Simulation summary

Within the Bethe-Salpeter equation (on r²SCAN's bands), rutile-type silica is found to have a lowest singlet exciton binding energy from the Bethe–Salpeter equation of 0.478 eV and a singlet–triplet exchange splitting of the lowest exciton of 116.9 meV. When SiO2 (α-quartz, P3121) is measured, the exciton binding energy is 0.6 eV (single crystal, approximate, absorption edge minus first exciton peak).
Within r2SCAN, the silver copper tantalum sulfide AgCu2TaS4 (space group No. 111) is found to have a V/N of 22.9 Å^3/atom.
the barium thulium selenide BaTm2Se4 (space group No. 62) was studied in r²SCAN+rVV10, where its V/N equals 27.7 Å^3/atom. Experimentally, it has a volume of 27.75 Å³/atom (110 K, diffraction).
Within r²SCAN+rVV10, NaB3O5 (sodium triborate) (space group No. 62) is found to have a calculated lowest direct bandgap of 4.58 eV.